First-principles data

In$_{4}$Al$_{2}$N$_{3}$As$_{3}$ [Cm, #8]
functional: SevenNet-l3i5 (machine-learned potential)
shear modulus (VRH average): 21.12 GPa
modulus of elasticity (Hill average): 57.20 GPa

hexagonal diamond Si [P63/mmc]
functional: HSE06@PBE
calculated lowest direct band-gap energy E$_{dir}$: 1.687 eV
expt.: Si (Fd-3m): smallest direct gap 3.48 eV

scandium gallium nitride Sc$_{6}$GaN$_{7}$ [C2/m, #12]
functional: SevenNet-0 (machine-learned potential)
shear modulus (VRH average): 108.4 GPa
modulus of elasticity (Hill average): 275.5 GPa

cubic K$_{3}$Sb [Fm$\bar{3}$m, #225], on the lattice of K3Bi
functional: HSE06
calculated lowest direct band-gap energy E$_{dir}$: 1.273 eV
expt.: K3Sb (cubic, Fm-3m): band gap 1.4 eV (p-type)

SiC [Cm]
functional: Tersoff (force field)
remark: doubtful: it relaxed to a cell whose proportions differ from the given one's by over 8%
cell volume per atom: 11 A^3/atom
expt.: SiC (R3m): volume 10.33 Å³/atom (diffraction)

Hf$_{3}$Ta$_{2}$Se$_{8}$Te$_{2}$ [P3m1, #156]
functional: r²SCAN+rVV10
density of electronic states g(E) within roughly 0.4 eV on either side of the Fermi level: 0.345 states/eV per atom

NiCoAl2 [R3m]
functional: PET-OMat-S (machine-learned potential)
C44: 63.52 GPa
Poisson's ratio from the Hill-averaged bulk and shear moduli: 0.311
polycrystalline longitudinal sound velocity: 6.075 km/s
aggregate shear-wave velocity V$_{S}$: 3.180 km/s
Θ$_{D}$ (elastic): 452.2 K

KNa4LiSb2 [R-3m]
functional: HSE03
calculated lowest direct band-gap energy E$_{dir}$: 0.957 eV

Sn3Ge2Si [P3m1]
functional: LDA
C44: 35.20 GPa

Hf$_{2}$NO [R$\bar{3}$m, #166]
functional: PBE
density of electronic states g(E) within roughly 0.2 eV on either side of the Fermi level: 0.422 states/eV per atom
average electron speed at the Fermi level: 6.561 10⁵ m/s

rock-salt CrN [Fm$\bar{3}$m, #225]
functional: PET-OMat-S (machine-learned potential)
remark: not the ground state; without LO-TO splitting
highest optical phonon frequency at Γ: 188 cm-1
expt.: CrN (Fm-3m): highest zone-centre phonon 403 cm⁻¹ (film, 300 K, far-infrared ellipsometry)

CoAgAl intermetallic [I4mm, #107], +1.6% uniaxial strain along [001]
functional: PBE
cell volume per atom: 14 A^3/atom

WMoO6 [Pm], +1% biaxial strain in the (001) plane
functional: rev-vdW-DF2
cell volume per atom: 13 A^3/atom

Al2CS [P3m1], on the lattice of Ga2CS
functional: PBEsol
shear modulus (VRH average): 56.13 GPa
modulus of elasticity (Hill average): 135.8 GPa
C13: 21.43 GPa
C44: 38.21 GPa
aggregate shear-wave velocity V$_{S}$: 4.676 km/s

hafnium niobium nitride HfNb$_{3}$N$_{4}$ [Imm2, #44], +3% biaxial strain in the (100) plane
functional: PBE
density of electronic states g(E) within roughly 0.2 eV on either side of the Fermi level: 0.362 states/eV per atom
strain energy: 36.31 meV/atom
average in-plane normal stress (+ tensile, − compressive): 16.85 GPa

yttrium thallium zinc phosphide Y$_{3}$TlZnP$_{4}$ [P$\bar{4}$3m, #215], at 2 GPa
functional: PBE
calculated band-gap energy: 0.9 eV